According to DFT (PBEsol), monoclinic WSi3O8 [C2] (-2% [001] uniaxial strain) has a cell volume per atom of 16.1 A^3/atom.

According to DFT (PBE), zinc-blende ZnS [F-43m] has a cell volume per atom of 20.2 A^3/atom. Measurements on ZnS (F-43m) find a volume of 20.51 Å³/atom (diffraction).

At the DFT (PBE) level, orthorhombic WTiO4 [Cmmm] shows a cell volume per atom of 11.0 A^3/atom.

According to DFT (PBE), goethite (HFeO2) (+1% (010) biaxial strain) has a cell volume per atom of 8.9 A^3/atom. Measurements on unstrained HFeO2 (Pnma) find a volume of 8.63 Å³/atom (273 K, diffraction).

According to PBE+D3(BJ), monoclinic VPtS2Se2 [C2/m] has a cell volume per atom of 18.8 A^3/atom.

According to PET-OMAD-S (machine-learned potential), Ru3WO8 [R-3] (+1.6% biaxial strain in the (0001) plane) has a cell volume per atom of 9.7 A^3/atom.

At the MACE-MPA-0+D3(BJ) (machine-learned potential) level, cubic CsO4Cl [F-43m] (+0.5% [110] uniaxial strain) shows a cell volume per atom of 21.1 A^3/atom. Measurements on unstrained CsO4Cl (F-43m) find a volume of 21.01 Å³/atom (diffraction).

At the DFT-LDA level, hexagonal MnTe (manganese telluride) [P63/mmc] (at 3 GPa) (remark: doubtful) shows a cell volume per atom of 16.8 A^3/atom. Experimentally, MnTe (P63/mmc) at ambient pressure has a volume of 25.08 Å³/atom (diffraction).